DFT results

[HISS] monoclinic C10H8N6 (#4), external pressure of 0.5 GPa: calculated minimum direct energy gap = 5.290 eV
[SevenNet-0 (machine-learned potential)] tetragonal BaCoGa6 (#123): mean atomic volume = 20 Å^3/atom
[r2SCAN] orthorhombic AgSbS2 (#62), external pressure of 3 GPa: mean atomic volume = 22 Å^3/atom [expt.: AgSbS2 (C2/c) at ambient pressure: volume 23.17 Å³/atom (diffraction)]
[rVV10] triclinic C17H13F3O5S (#2): directional harmonic mean hole mass ⟨1/mh*⟩⁻¹ = 2.104 m0
[r2SCAN] cubic LiZrPdIn (#215): ΔHf = -0.5 eV atom⁻¹
[PET-OMat-S (machine-learned potential)] orthorhombic B3AlP4 (#38): B0 = 123 GPa
[PET-MAD-S 1.6 (machine-learned potential)] rhombohedral Ga4AsBi3 (#160): mean atomic volume = 30 Å^3/atom
[HSE06] LaNiO3 (R-3c), +3% biaxial strain in the (0001) plane: calculated band gap Eg = 0.0 eV [expt.: unstrained LaNiO3 (R-3c): band gap 0 eV (a metal, no gap)]
[MACE-MPA-0 (machine-learned potential)] tetragonal MnCoPd2Fe8 (#107): mean atomic volume = 13 Å^3/atom
[MEAM (force field)] hexagonal VCo3 (#194), +3% biaxial strain in (0001), no Poisson relaxation: strain energy per atom = 24.48 meV/atom, mean in-plane stress σ∥ (positive = tensile) = 10.82 GPa
[HSE06] hexagonal GaP: calculated band gap Eg = 2.2 eV [expt.: GaP (wurtzite, P63mc): band gap 2.13 eV (nanostructure, 4 K)]
[GW (G₀W₀@r²SCAN)] rhombohedral Sn2BiNbO6 (#146): calculated minimum direct energy gap = 3.763 eV
[r²SCAN+D3(BJ)] monoclinic C12Cl8N4O2 (#12): mean atomic volume = 16 Å^3/atom
[r2SCAN] tetragonal Tl2VSCl5 (#107), in the Tl2TaSCl5 lattice: directional harmonic mean hole mass ⟨1/mh*⟩⁻¹ = 2.109 m0
[PBEsol+DMFT] orthorhombic Mn5Al6 (#71): largest persistent d-electron local moment in the paramagnet = 2.521 Bohr magnetons, max. instantaneous d moment = 2.916 Bohr magnetons
[rVV10] triclinic SnPbCd2Br4I4 (#2): electron effective mass m* = 0.32 m0